Computed values

1. HgCu2SiS4 in Pmn21, C_S center (site 3 of 3), x_C = 12.5%: GW (G0W0 from r²SCAN) calculated maximum bandgap in the neighbourhood of the Fermi energy 0.863 eV, calculated energy gap between occupied and unoccupied states 0.863 eV
2. HgN2 in C2/m, (010) surface, 8.7 Å film: HSE06 ionisation energy 5.0 eV
3. Sc2TiB6 in P6/mmm, (10-10) surface, 13.9 Å film: HSE06 density of states N(E) averaged over approximately E_F ± 0.2 eV 0.235 states/eV per atom
4. Ga5P3As2 in Imm2, V_Ga (q = 0) center (next to 3 As and 1 P), 50-atom supercell: PBEsol (remark: doubtful) total spin moment m_s of the cell 0.500 μB, largest local magnetic moment (spin contribution) 0.114 μB
5. ZrTi2SnSe8 in C2/m, neutral Sn-on-Ti antisite, 36-atom cell, from the pure elements: r²SCAN-L (remark: doubtful: it includes the strain energy of another functional's geometry) formation enthalpy 2.8 eV
6. HgCd2S2Te in I-4m2, (100) face, 6.5 Å slab: sX-LDA calculated lowest direct bandgap 1.316 eV
7. Ni5O8 in R-3m: PBEsol (remark: doubtful) density of states N(E) averaged over approximately E_F ± 0.4 eV 0.344 states/eV per atom, largest local magnetic moment (spin contribution) 1.284 μB
8. SrY4Rh5 in P4/mmm: HSE06 (remark: doubtful) density of states N(E) averaged over approximately E_F ± 0.2 eV 0.368 states/eV per atom
9. Li2CrF6 in P42/mnm, Zn substituting for Li, 1 in 8: PBEsol substitution energy 1.0 eV
10. 1T-HfTe2, Sn_Hf center, sublattice concentration 1/9: rVV10 substitution energy 2.3 eV
11. TiHf3S2Se6 in C2: r²SCAN+D3(BJ) CBM effective mass 0.64 m_e
12. ThSi2-type YSi2 in I41/amd, Pd substituting for Si, 1 in 20: LDA density of states N(E) averaged over approximately E_F ± 0.4 eV 0.422 states/eV per atom
13. Sc2Ge in P4/nmm, (001) face, 22.3 Å slab: HSE03 (remark: doubtful: it includes the strain energy of another functional's geometry) E_surf 1.0 J/m2
14. Ga7P3As4 in Imm2, V_As (q = 0) center (site 4 of 4), 28-atom simulation cell, with respect to the elemental phases: MS-PBEl (remark: doubtful: it includes the strain energy of another functional's geometry) formation enthalpy 3.0 eV
15. Nb4TeS5 in Cm: SCAN+rVV10 (remark: doubtful: it includes the strain energy of another functional's geometry) E_form -1.1 eV atom⁻¹
16. CsF2 in I4/mmm, (001) surface, 7.1 Å film: HSE06 density of states N(E) averaged over approximately E_F ± 0.2 eV 1.764 states/eV per atom
17. SrWGaO5 in C2/c: HSE06 density of states N(E) averaged over approximately E_F ± 0.4 eV 0.207 states/eV per atom
18. Cd4Mg3S6Se in Cm, Au_Cd center (site 1 of 4), sublattice concentration 1/8: LDA total spin moment m_s of the cell 0.958 μB, largest local magnetic moment (spin contribution) 0.196 μB
19. tetragonal WBaO4, Ir_W center, sublattice concentration 1/4: r2SCAN calculated maximum bandgap in the neighbourhood of the Fermi energy 1.674 eV, calculated energy gap between occupied and unoccupied states 0.621 eV
20. half-Heusler HfRhAs in F-43m: r2SCAN volume 18 Å³ per atom
21. GaPd6Ca2 in C2/m: r2SCAN bulk modulus K 109 GPa
22. Al5NiTaTi in P4/mmm, Cd_Al center (next to 8 Al and 4 Ta), sublattice concentration 1/20: SOGGA density of states N(E) averaged over approximately E_F ± 0.4 eV 0.812 states/eV per atom, DOS spin polarization near E_F 1.18 %, largest local magnetic moment (spin contribution) 0.344 μB
23. LaAuAs, (11-20) film, about 9 Å thick (on the ordered crystal's own axes), with Cu for the outermost Au: HISS (remark: doubtful: this k-mesh is coarse for a metal) work function 3.2 eV
24. Nb2CN in P63/mmc, (11-20) face, 7.8 Å slab: r²SCAN+SOC work function 3.6 eV
25. CuAgLa2 in P4/mmm, (110) face, 5.2 Å slab: r2SCAN density of states N(E) averaged over approximately E_F ± 0.2 eV 1.344 states/eV per atom
26. Mn3B2 in P4/mbm, (101) face, 3.8 Å slab: PBEsol (remark: doubtful) work function 4.3 eV
27. In2Sr2O5, film, in (100) orientation,, ca. 14 Å thick, in the ordered crystal's own setting: PBEsol ionisation energy 4.1 eV
28. Al8Co7Ti in Cmmm, intermediate defect pair: PBEsol+DMFT highest long-lived on-site d-electron moment in the paramagnetic (PM) phase 0.595 μB, instantaneous d-shell moment (maximum over sites) 1.715 μB
29. L12 AlNi3: WC density of states N(E) averaged over approximately E_F ± 0.4 eV 0.945 states/eV per atom, DOS spin polarization near E_F -24.43 %, largest local magnetic moment (spin contribution) 0.259 μB [expt.: ordered moment 0.075 μB (cubic Cu3Au type (L1_2), for Ni, magnetisation)]
30. MoTiW2Te8 in P3m1, Nb_W center (site 1 of 2), sublattice concentration 1/6: rVV10 density of states N(E) averaged over approximately E_F ± 0.4 eV 0.408 states/eV per atom
31. Co2Rh3Ir3Zr8 in Cm: r²SCAN+rVV10 density of states N(E) averaged over approximately E_F ± 0.4 eV 0.611 states/eV per atom, alloy formation enthalpy from the Pm parent compounds Zr4Rh3Co and Zr4Ir3Co -10.07 meV per atom
32. Pd2Co4Fe2Mn in P3m1, Ga_Co center (next to 9 Co and 3 Pd), x_Ga = 6.25%: r2SCAN density of states N(E) averaged over approximately E_F ± 0.4 eV 0.792 states/eV per atom, DOS spin polarization near E_F -57.18 %, total spin moment m_s of the cell 65.34 μB, largest local magnetic moment (spin contribution) 3.272 μB